r2SCAN predicts that rhombohedral Sr2InO(OH)3 (space group R3m, #160) has a ΔHf of -1.8 eV per atom.

PBEsol predicts that orthorhombic Re2CoGaGe4 (space group Pnn2, #34) has a ΔHf of -0.1 eV per atom.

r2SCAN gives TiAuIn (space group R3m) a ΔHf of -0.3 eV per atom.

r2SCAN+rVV10 predicts that tetragonal BeZn2SnP2Te2 (space group P-4m2, #115) has a ΔHf of -0.4 eV per atom.

As measured, GaO(OH) (Pnma) has a formation enthalpy of -705.1 kJ/mol (powder, from solubility measurements and heat-capacity entropy). r2SCAN gives orthorhombic gallium oxyhydroxide (space group Pmn2_1, #31) a ΔHf of -1.6 eV per atom.

When Pd2Ga (Pnma) is measured, the formation enthalpy is -0.667 eV per atom (give or take 0.021, by high-temperature direct synthesis calorimetry). r2SCAN gives orthorhombic Pd2Ga (space group Pnma, #62) a ΔHf of -0.6 eV per atom.

r2SCAN+rVV10 predicts that Zn2AuAlTe4 (space group I-42m) has a ΔHf of -0.4 eV per atom.

In experiments on ZnSiP2 (I-42d), the formation enthalpy is -123.9 kJ/mol. r2SCAN gives chalcopyrite zinc silicon phosphide (space group I-42d, #122) a ΔHf of -0.4 eV per atom.

r2SCAN gives B19 MoRh a ΔHf of -0.2 eV per atom.

r2SCAN predicts that rhombohedral NbVO2 (space group R-3m, #166) has a ΔHf of -2.2 eV per atom.

r2SCAN predicts that hexagonal TcSi2 (space group P6_222, #180) has a ΔHf of -0.3 eV per atom.

r2SCAN+D4 predicts that LiCuS (space group R-3m) has a ΔHf of -0.8 eV per atom.

r2SCANh gives monoclinic CaCdTaN3 (space group Cc, #9) a ΔHf of -1.0 eV per atom.

SCAN predicts that LiBa2SrGaP2H2S (space group Pmm2) has a ΔHf of -1.1 eV per atom.

r2SCAN+rVV10 gives orthorhombic TlOs2O2Br4 (space group Cmmm, #65) a ΔHf of -0.5 eV per atom.

r2SCAN predicts that Ba2WO5 (space group Cmc21) has a ΔHf of -2.9 eV per atom.